Computed values

BeO (P42/mnm), +2% uniaxial strain along [110]
functional: GGA-PBEsol
strain energy: 2.956 meV atom⁻¹
tension-positive uniaxial stress: 6.646 GPa

TaV2N (C2/m)
functional: GGA-PBEsol
remark: without LO-TO splitting
highest phonon wavenumber at q = 0 (without LO–TO splitting): 724 1/cm

alpha-quartz GeO2 (P3121), -1.5% biaxial strain in the (0001) plane
functional: HSE
mean atomic volume: 13.7 Å³/atom
observed: unstrained GeO2 (P3221): volume = 13.53 Å³/atom (diffraction)

NbPd2 (I4/mmm)
functional: vdW-DF
mean atomic volume: 16.8 Å³/atom

In3AlP3Sb (Pmm2)
functional: HSE
calculated band gap E_g: 1.20 eV

RhPtZnIn (Pmmm)
functional: MS0
DOS within ~0.2 eV of E_F: 0.273 states/eV per atom
average v_F: 6.529 10⁵ m/s

Pb3HgSnTe5 (R3m)
functional: PET-OMAD-S (machine-learned potential)
lowest ω_opt(Γ) (< 0 if imaginary): 28.73 1/cm

BaCaZn2Ge2 (P-3m1)
functional: PET-OMAD-S (machine-learned potential)
mean atomic volume: 23.5 Å³/atom